Calculated properties

Q: What does GW (G0W0 from PBE) give for LiBaF3 (space group Pm-3m) (+1.5% shear strain between [110] and [001])?
A: The theoretical band gap is 9.84 eV.
Measurements on unstrained LiBaF3 (Pm-3m) find a band gap of 9.8 eV.

Q: What does PBE+D3(BJ) give for GaAlO3 (space group Cm)?
A: The theoretical band gap is 3.14 eV.
In the lab, GaAlO3 (alloy, R-3c) shows a band gap of 6.45 eV (film, XPS energy-loss onset).

Task: estimate the PBEsol result for cubic ZnN2O6 (space group Pa-3, #205) (biaxially strained by -1.5% in the (110) plane).
Answer: theoretical band gap 3.29 eV

Task: estimate the HSE03 result for triclinic KMoS2 (space group P-1, #2) (under uniaxial strain of -2% in the [100] direction).
Answer: theoretical band gap 1.34 eV

Task: estimate the AM05 result for trigonal BeCdO2 (space group P3m1, #156) (constrained to the BeZnO2 lattice).
Answer: theoretical band gap 1.06 eV

Q: What does LAK give for tetragonal Li4ZrTiSi2O10 (space group P4mm, #99) (biaxially strained by +2.4% in the (001) plane)?
A: The theoretical band gap is 3.49 eV.

Q: What does LDA give for zinc-blende AlP (space group F-43m) (-0.75% uniaxial strain along [001])?
A: The theoretical band gap is 1.35 eV.
As measured, unstrained AlP (F-43m) has a band gap of 2.5 eV (0 K).

Q: What does PBE give for HfGe3O8 (space group P-42m)?
A: The theoretical band gap is 1.76 eV.

Task: estimate the PBEsol+D3 result for antifluorite beryllium carbide (under uniaxial strain of +3% in the [110] direction).
Answer: theoretical band gap 1.90 eV

Q: What does PBEsol give for Sc2CH2 (space group I-4m2)?
A: The theoretical band gap is 0.77 eV.

Task: estimate the LDA result for tetragonal NbCo2Al (space group P4/mmm, #123).
Answer: theoretical band gap 0.00 eV

Q: What does r2SCAN give for 2H-germanium (+2.4% [11-20]/[0001] shear strain) (remark: doubtful: so small a gap may close between the k-points)?
A: The theoretical band gap is 0.05 eV.

Q: What does LDA give for InSbS3 (space group C2/m)?
A: The theoretical band gap is 0.60 eV.

Q: What does WC give for orthorhombic HZO (HfZrO4) (space group Pmmn, #59) (under uniaxial strain of +1.6% in the [001] direction)?
A: The theoretical band gap is 4.20 eV.

Q: What does r2SCAN give for tetragonal TaNbCN (space group P4/mmm, #123) (+4.5% [001] uniaxial strain, lateral dimensions fixed)?
A: The theoretical band gap is 0.00 eV.

Q: What does PBE give for orthorhombic Ag8SnSe6 (space group Pmn21, #31) (+3% biaxial strain in (001), no Poisson relaxation)?
A: The theoretical band gap is 0.00 eV.
Experimentally, unstrained Ag8SnSe6 (β', Pmn21) has an optical gap of 0.83 eV (295 K, absorption edge).